DFT results

1. AgNi in No. 194: PBEsol density 10.17 g/cm³, mean distance to the nearest neighbour 2.670 Å, lattice constant a 2.689 Å, lattice constant c 8.688 Å, mean distance from the Ni site to its 12 nearest neighbours 2.679 Å
2. HgZnSe2 in P3m1: SevenNet-l3i5 (machine-learned potential) formation energy -0.43 eV per atom
3. SnGe3HfSiP8 in Pm: PBE volume 24.4 Å³ per atom
4. SiTi in No. 65, (001) plane strained biaxially by -4.5%: PET-OMAD-S (machine-learned potential) energy relative to the unstrained cell 47.01 meV/atom, mean in-plane stress, positive in tension -11.85 GPa
5. FeNiPt in No. 156, (0001) plane strained biaxially by +1%: PBEsol lattice constant a 2.667 Å, lattice constant c 6.205 Å, density 13.45 g/cm³, mean distance to the nearest neighbour 2.507 Å, shortest distance from Pt to its first shell of neighbours 2.637 Å, longest distance from Pt to its first shell of neighbours 2.667 Å
6. SnGe in Fmmm: PBEsol density of states within about 0.2 eV of the Fermi level 0.370 states/eV per atom, mean Fermi velocity 9.366 10⁵ m/s
7. AlCl6Cs2Na in No. 225: HSE06@PBE computed band gap 5.59 eV
8. KCrCl3 in Pm-3m: PBEsol magnetic moment 0.80 μB per atom
9. HgO14P4V2 in No. 2: PBE largest spin moment on one atom 1.401 μB
10. 2H delafossite AlCuO2, (0001) plane strained biaxially by +2.4%: r2SCAN volume 10.3 Å³ per atom; vs experimental value: unstrained AlCuO2 (P63/mmc): volume 9.99 Å³/atom (diffraction)
11. Ca2Ge in No. 194, 2 GPa: PBEsol density of states within about 0.2 eV of the Fermi level 0.086 states/eV per atom
12. CoNiSi2W2 in No. 166: LDA density of states within about 0.2 eV of the Fermi level 0.649 states/eV per atom, spin polarisation near the Fermi level 3.52 %, largest spin moment on one atom 0.768 μB
13. Ag: LDA elastic constant C44 77.03 GPa; vs experimental value: C44 46.1 GPa (A1, single crystal, 298 K, adiabatic)
14. purple plague (AuAl2) in Fm-3m, on the lattice of AuGa2: CHGNet 0.3.0 (machine-learned potential) shear modulus (Hill average) 4.98 GPa, Young's modulus (Hill average) 14.60 GPa, elastic constant C11 75.95 GPa, elastic constant C12 66.45 GPa, elastic constant C44 5.15 GPa, Poisson's ratio (Hill average) 0.465
15. MoN2Ti in No. 187: PBEsol resistivity times mean free path, ρλ (in the basal plane) 19.73 10⁻¹⁶ Ω m², resistivity times mean free path, ρλ (along c) 58.65 10⁻¹⁶ Ω m²
16. defect chalcopyrite CdGa2Se4 in No. 82, +1.5% biaxial (110) strain at constant perpendicular cell length: r2SCAN electron effective mass 0.16 electron masses; vs experimental value: unstrained CdGa2Se4 (I-4): electron mass 0.14 m_e (single crystal, 13 K, analysis of measured exciton spectra)